Simulation summary

Formula & Symmetry & Case & Theory & Remark & Result & expt. \\
\hline
W & - & - & EAM (force field) & - & energy relative to the fcc structure -163.1 meV/atom & - \\
rhombohedral BiAlO3 & R3c & +2.4% uniaxial strain along [0001] & PW91 & - & mean electron mass 0.41 electron masses & - \\
LiAsSe$_{2}$ & Cc & - & HSE06@PBE & - & calculated band gap 0.74 eV & band gap = 1.06 eV (powder) \\
ordered ZnSe$_{0.5}$S$_{0.5}$ & P$\bar{4}$m2 & +2% biaxial strain in (001), no Poisson relaxation & CHGNet 0.3.0 (machine-learned potential) & without LO-TO splitting & top optical phonon 216 cm⁻¹ & - \\
Rb2Li3MnO4 & Ibam & - & PBE+U & - & net moment 0.40 μB per atom & - \\
ScInNb$_{2}$S$_{4}$Se$_{4}$ & - & two-dimensional (2D) nanosheet, biaxial strain ε$_{∥}$ = +4% & DFT-r2SCAN & doubtful & electron affinity 5.45 eV & - \\
Zr$_{2}$V$_{2}$WRe & C2/m & strained +4.5% in shear between [010] and [100] & PET-OMAD-S (machine-learned potential) & - & energy relative to the unstrained cell 5.117 meV/atom; shear stress 2.291 GPa & - \\
Ag$_{3}$Al$_{3}$AuSb & Pmm2 & - & DFT-PBEsol & - & density of states within about 0.2 eV of the Fermi level 0.347 states/eV per atom & - \\
Cr$_{2}$FeRuN & P4/mmm & - & DFT-PBE & - & bulk modulus 296 GPa & - \\
Ga$_{5}$AlN$_{6}$ & P3m1 & - & MACE-MPA-0 (machine-learned potential) & - & volume 11.5 Å³ per atom & - \\
ordered Ga$_{0.5}$Al$_{0.5}$BN$_{2}$ & Cm & (001)-plane biaxial strain: +2.4% & DFT-PBEsol & - & hole mass (harmonic mean over directions) 0.661 m_e; energy relative to the unstrained cell 14.44 meV/atom; mean in-plane stress, positive in tension 11.44 GPa & - \\
ordered In$_{0.5}$Al$_{0.5}$Bi & R$\bar{3}$m & uniaxial [0001] strain of +3% & PET-OMAD-S (machine-learned potential) & - & volume 27.8 Å³ per atom & - \\
CuIn$_{2}$Te$_{4}$ & I$\bar{4}$ & - & DFT-PBEsol & - & energy of formation -0.19 eV per atom & - \\
Mg$_{2}$Cu & P6$_{2}$22 & +2% [1$\bar{1}$00] uniaxial strain, lateral dimensions fixed & DFT-r2SCAN & - & density of states within about 0.4 eV of the Fermi level 0.307 states/eV per atom; energy relative to the unstrained cell 1.951 meV/atom; uniaxial stress, positive in tension 1.900 GPa & - \\
Sc$_{2}$Zn$_{2}$CP$_{2}$ & P$\bar{6}$m2 & (0001)-plane biaxial strain: -2.4% & DFT-PBE & - & volume 16.5 Å³ per atom & - \\
fluorite-type SiO$_{2}$ & - & - & DFT-r2SCAN & - & volume 7.7 Å³ per atom & SiO2 (P3121): volume = 12.58 Å³/atom (diffraction) \\
Sc$_{3}$BSn & Pm$\bar{3}$m & uniaxial [111] strain of -1% & DFT-PBEsol & - & energy relative to the unstrained cell 1.010 meV/atom; uniaxial stress, positive in tension -1.555 GPa & - \\
Zr2SSe2Te & - & sheet, -1% biaxial strain in its plane & DFT-PBEsol & - & energy relative to the unstrained cell 1.832 meV/atom; mean in-plane stress, positive in tension -0.690 N/m & - \\
ordered WS$_{0.5}$Se$_{1.5}$ & - & two-dimensional (2D) nanosheet, uniaxial strain ε$_{yy}$ = +2%, y in-plane and ⊥ shortest lattice vector & PW91 & - & mean electron mass 0.32 electron masses & - \\
Li$_{6}$CuAl & P$\bar{6}$m2 & - & WC & - & density of states within about 0.2 eV of the Fermi level 0.385 states/eV per atom & - \\
PdSi & Pnma & in the NiSi lattice & DFT-PBEsol & - & mean distance to the nearest neighbour 2.307 Å; mean distance from the Pd site to its 10 nearest neighbours 2.465 Å & - \\
AuBiCr$_{2}$O$_{6}$ & Pmm2 & - & DFT-PBEsol & - & density 8.334 g/cm³; mean distance to the nearest neighbour 1.924 Å; lattice constant a 3.396 Å; lattice constant b 7.405 Å; lattice constant c 4.800 Å; mean distance from the Cr site to its 5 nearest neighbours 1.869 Å & - \\
orthorhombic YNiO$_{3}$ & - & - & PBE+U & - & net moment 0.20 μB per atom & - \\
ferroelectric LiNbO$_{3}$ & - & -1.5% [11$\bar{2}$0] uniaxial strain, lateral dimensions fixed & DFT-r2SCAN & - & energy relative to the unstrained cell 1.584 meV/atom; uniaxial stress, positive in tension -3.241 GPa & - \\
In$_{2}$GaAsSb$_{2}$ & P3m1 & under an applied pressure of 3 GPa & RPBE & without LO-TO splitting & top optical phonon 211 cm⁻¹ & - \\
Eu$_{2}$Zn$_{5}$In & Cmcm & - & PBE+U & - & net moment 1.82 μB per atom & - \\
antiperovskite Mn3GaC & Pm-3m & spins alternating (111) planes & DFT-PBEsol & - & net moment 0.00 μB per atom & Mn3GaC (cubic perovskite, Pm-3m): saturation moment per atom = 0.852 μB (ferromagnetic cubic phase) \\
ordered Ta$_{0.75}$Nb$_{0.25}$ & Fm$\bar{3}$m & - & DFT-PBEsol & - & density 14.96 g/cm³; mean distance to the nearest neighbour 2.841 Å; lattice constant a 6.560 Å; mean distance from the Ta site to its 8 nearest neighbours 2.841 Å & - \\
InAlN2 & Cm & +3.6% uniaxial strain along [010] & PET-OMAD-S+D3(BJ) (machine-learned potential) & - & energy relative to the unstrained cell 9.939 meV/atom; uniaxial stress, positive in tension 6.931 GPa & - \\
ordered In$_{0.5}$Ga$_{0.5}$S$_{0.25}$Se$_{0.75}$ & P3m1 & (0001)-plane biaxial strain: -1% & PBE+D3(BJ) & - & volume 25.6 Å³ per atom & - \\
NaLaZrTiO6 & P2/m & - & DFT-PBE & - & energy of formation -3.09 eV per atom & - \\
ordered PtGe$_{0.375}$Si$_{0.625}$ & Pm & +1% biaxial strain in (001), no Poisson relaxation & DFT-PBEsol & - & mean distance to the nearest neighbour 2.452 Å; shortest distance from Ge to its first shell of neighbours 2.495 Å; longest distance from Ge to its first shell of neighbours 2.978 Å & - \\